Within DFT-r2SCAN, cotunnite SrF<sub>2</sub> is found to have a magnetic moment per atom of 0.00 μ_B/atom.
Within DFT (LDA), Cl4 Hg1 Li2 (space group I-42m, No. 121) is found to have a magnetic moment per atom of 0.00 μ_B/atom.
O3 Te1 (space group R-3c, No. 167) was studied in DFT-HSE06, where its calculated VBM–CBM gap equals 3.02 eV. Experiment gives O3 Te1 (R-3c) a band gap of 3.25 eV (VF3-type rhombohedral (phase I, beta-O3 Te1), powder).
Within DFT-r2SCAN, Cu1 Ge2 P2 (space group P1, No. 1) is found to have a calculated VBM–CBM gap of 0.00 eV.
Within a learned potential, Reuss's bound at 300 K, on a structure that the potential relaxed and DFT didn't, Ca2 Ge4 Pd3 (space group Cmcm, No. 63) is found to have a Reuss bulk modulus at 300 K from a machine-learning interatomic potential of 82.5 GPa.
Within DFT-r2SCAN, Hf2 N2 S1 (space group P6<sub>3</sub>/mmc, No. 194) is found to have a formation energy of -2.00 eV/atom.
Within r2SCAN+rVV10, Cl4 K1 Sc1 (space group Cmcm, No. 63) is found to have a static k value of 10.6.
Within r2SCAN+rVV10, from the optical spectrum, Rb1 Sc4 Se5 (space group R3m, No. 160) is found to have a free-carrier plasma frequency ω<sub>p</sub> of 2.80 eV.
Within DFT-r2SCAN, Ag2 O4 W1 (space group P1, No. 1) (gap: HSE06, wavelength: 589, thickness: 500) is found to have a calculated Kane parameter E<sub>p</sub> for the transition across the lowest direct bandgap of 0.00 eV.
Within r2SCAN+rVV10, cubic AlSb is found to have an effective hole mass m<sub>h</sub>* along the direction of largest mass of 0.38 m_0, a splitting between the top two valence bands at the VBM of 0.00 eV, a minimum interband spacing to the next-higher band over near-edge electron states of 0.24 eV, a minimum energy spacing between the highest and second-highest valence bands near the band edge of 0.00 eV, a splitting between the spin-up and spin-down conduction band minima of 0.00 eV and a depth of the highest opposite-spin valence state below the valence band maximum of 0.00 eV. Experiment gives it a hole mass of 0.4 m_e (mean value).
Within DFT-PBEsol, Ba1 Ga2 In1 Tl1 (space group I-4m2, No. 119) is found to have a cell volume per atom of 25.8 Å3/atom.
Within r2SCAN+D4, Ga3 Ge1 S3 (space group R-3m, No. 166) is found to have a cell volume per atom of 21.9 Å3/atom.
Within DFT-HSE06, rock salt LiCl (space group Fm-3m, No. 225) is found to have a calculated minimum vertical gap between the valence and conduction bands of 7.90 eV. When it is measured, the band gap is 9.4 eV.
Within r2SCAN+rVV10, for the best-conducting or the mean polarisation, In3 Sb1 Te2 (space group I4/mmm, No. 139) (remark: above a zero of ε1 at 1.42 eV that is too damped to count) is found to have a lowest plasmon energy for the most conductive or the average polarisation of 14.03 eV.
Au2 Hf1 Pd1 (space group I4/mmm, No. 139) was studied in DFT-r2SCAN, where its magnetic moment per atom equals 0.00 μ_B/atom.
Cu2 Ni1 Pd1 Sr4 (space group P-6m2, No. 187) was studied in DFT-r2SCAN, where its cell volume per atom equals 31.2 Å3/atom.
Within DFT-HSE06, CrCl3 (space group P63/mcm) is found to have a calculated VBM–CBM gap of 4.00 eV. Experimentally, CrCl3 (monoclinic layered, C2/m) has an optical gap of 3.1 eV (optical transmission).
Ta8Ni8GeSi7 (space group Pm) was studied in DFT-r2SCAN, where its theoretical density equals 11.28 g/cm³, its E<sub>compound</sub> − E<sub>competing</sub> phases equals 110 meV/atom, its cohesive energy of the solid equals 6.30 eV/atom and its total DOS at the Fermi energy equals 0.47 per eV per atom.
CaCu4Sn2 (space group I4/mcm) was studied in DFT-r2SCAN, where its solar absorptance α<sub>s</sub> (flat surface) equals 43 %, its −ε′/ε″ (800 nm) equals 0.00, its optical reflectivity at a wavelength of 800 nm equals 51 %, its visible light transmission (VLT) at 10 nm film thickness equals 22 %, its 800 nm reflectivity contrast between light polarizations equals 12 points and its principal plasma energy ratio ħω_p,mid/ħω_p,max equals 0.95.
Cs2 Pd3 Te4 (space group Fmmm, No. 69) was studied in DFT-r2SCAN, where its ion-clamped dielectric constant equals 8.40.
Within r2SCAN+rVV10, I1 Pb1 Te1 Tl1 (space group Cmc2<sub>1</sub>, No. 36) is found to have a static k value of 56.5.
B2 C4 La1 (space group Pm, No. 6) was studied in DFT-r2SCAN, where its magnetic moment per atom equals 0.00 μ_B/atom.
Within rev-vdW-DF2, Br2 Lu2 N1 (space group P-3m1, No. 164) is found to have a cell volume per atom of 20.8 Å3/atom.
Within DFT-PBE, Fe3 Pd1 (space group Fm-3m, No. 225) is found to have a cell volume per atom of 13.0 Å3/atom. As measured, Fe3 Pd1 (Pm-3m) has a volume of 13.91 Å³/atom (diffraction).
Within DFT-HSE06, Cl4 Ga1 Na1 (space group I-42m, No. 121) is found to have a calculated minimum vertical gap between the valence and conduction bands of 6.00 eV.
Br6 Ca1 Ra2 (space group P-62m, No. 189) was studied in DFT-HSE06, where its calculated VBM–CBM gap equals 4.50 eV.
Ge1 K2 S4 Zn1 (space group P4<sub>2</sub>/nnm, No. 134) was studied in an independent-particle absorption spectrum (r2SCAN+rVV10, shifted to HSE06's gap), where its double refraction for 589 nm light equals 0.004, its RI at 589 nm equals 2.24 and its calculated optical absorption edge minus bandgap equals 0.58 eV.
Within linear response in PBEsol, Se1 Sn1 Th1 (space group P4/nmm, No. 129) is found to have an electron-phonon interaction constant λ of 0.20.
Ra2IrH4 (space group I4/mmm) was studied in DFT-r2SCAN, where its theoretical density equals 7.84 g/cm³, its E<sub>compound</sub> − E<sub>competing</sub> phases equals -20 meV/atom, its cohesive energy of the solid equals 3.34 eV/atom and its total DOS at the Fermi energy equals 0.25 per eV per atom.
Within DFT-r2SCAN, Ag1 Ga1 S2 (space group C222, No. 21) is found to have a calculated VBM–CBM gap of 1.36 eV. Experiment gives Ag1 Ga1 S2 (phase not stated) a band gap of 2.7 eV (direct).
Within DFT-r2SCAN, P2 Se6 Zn2 (space group C2/m, No. 12) is found to have a clamped-ion permittivity ε<sub>∞</sub> computed with the r2SCAN functional of 7.56.
Within DFT-PBEsol, Be1 C1 Pa1 (space group Cmcm, No. 63) is found to have a resistivity ρ at 300 K of 34.5 μΩ cm.